Calculated properties

Compound; Space group; Case; Functional; Remark; V/N [A^3/atom]; experimental value
CoFe6Pt; P4/mmm, no. 123; biaxial ε_∥ = +1%, (001) plane; PET-OMat-S (machine-learned potential); -; 12; -
Ba2O6SnTi; Pmm2, no. 25; -; rigid-ion Morse (force field); doubtful; 13; -
CrPdOSe; Pm; +0.8% uniaxial strain along [001]; SevenNet-0 (machine-learned potential); -; 15; -
TiO2; P3221; -; PBEsol; -; 20; TiO2 (P42/mnm): volume = 10.38 Å³/atom (diffraction)